Computed values

Compound; Symmetry; Case; Method; Cell volume per atom [Å³ per atom]; measured
BaTiGe; P4/nmm; -; PBE; 32.3; -
LaInO3; R-3c; -1% uniaxial strain along [0001]; PBE; 14.6; unstrained LaInO3 (Pnma): volume = 13.97 Å³/atom (295 K, diffraction)
CaNb2O6Sr; P4/mmm; -; SevenNet-0 (machine-learned potential); 13.5; -
Nb2C; Fd-3m; -; SevenNet-0 (machine-learned potential); 14.4; -
MoSi2-type HfPd2; -; +2.4% (001) biaxial strain; r²SCAN; 17.2; -
BrFRb2; P4/mbm; pressurized to 8 GPa; PET-OMAD-S (machine-learned potential); 22.8; -
BST 50/50; Fm-3m; ε_[001] = +0.8%, uniaxial; rigid-ion Morse (force field); 12.5; -
beta1-NiZn; -; -2.4% (001) biaxial strain; PBE; 11.9; unstrained NiZn (P4/mmm): volume = 12.19 Å³/atom (diffraction)
CGeSi8Sn6; Cm; ε_[001] = +2.4%, uniaxial; PET-OMat-S (machine-learned potential); 24.5; -
La2SSe2; P-6m2; -; LDA; 33.0; -
Hf2ZrTiO8; Pmm2; -; r²SCAN; 10.8; -
Ga4SSeTe2; Cm; -; PBEsol; 23.9; -
InB2Sb3; Imm2; -; PBE; 23.2; -
Ge2O6TiZr; Fm-3m; -; PBE+U; 13.0; -
LaNi3; R-3m; +1% uniaxial strain along [1-100]; PBEsol; 14.7; unstrained LaNi3 (R-3m): volume = 15.56 Å³/atom (diffraction)
BrCl5Cs2Tl2; I4mm; ε_[100] = -3.6%, uniaxial; PET-OMAD-S (machine-learned potential); 34.3; -
PbCd6HgSe8; Pm; +1.5% biaxial strain in the (001) plane; MACE-MPA-0 (machine-learned potential); 32.1; -
B5InN6; P-62m; -; rev-vdW-DF2; 10.1; -
CCu4O6Si; C2; -; WC; 13.8; -
alpha-stannous oxide; -; +0.8% (100) biaxial strain; PBE+D3(BJ); 17.6; unstrained SnO (P4/nmm): volume = 18.13 Å³/atom (296 K, diffraction)
Sc2Ru3Pd3C2; P-4m2; -; revPBE; 14.2; -
Mg2SSe; P3m1; -; PET-MAD-S 1.6 (machine-learned potential); 24.5; -
GePd3Si3Ti; Pm; -; vdW-DF-cx; 15.3; -
GdSc3O6; Cm; -; MACE-MPA-0 (machine-learned potential); 14.3; -
C2Hf2NZr; P-3m1; -; PBE; 12.3; -
zinc-blende CdTe; F-43m; -; PBE; 36.6; volume = 34.01 Å³/atom (diffraction)
Sc3BiO6; R32; R3 order with 38% unlike pairs; PBEsol; 12.5; -
BiVO4; Cmmm; -; r²SCAN; 12.7; BiVO4 (Pbcn): volume = 13.51 Å³/atom (diffraction)
As2O6Sr; P-31m; pressurized to 4 GPa; PET-OMat-S (machine-learned potential); 12.5; -
GeO8Zr3; Immm; ε_[010] = -2%, uniaxial; rigid-ion Morse (force field); 11.8; unstrained GeO8Zr3 (I-42m): volume = 10.91 Å³/atom (diffraction)
BaGaLiP2; I-4m2; ε_[001] = +2%, uniaxial; MACE-MPA-0 (machine-learned potential); 22.2; -
BiNb2S4Sb; P-3m1; +1% (0001) biaxial strain; PBE; 22.0; -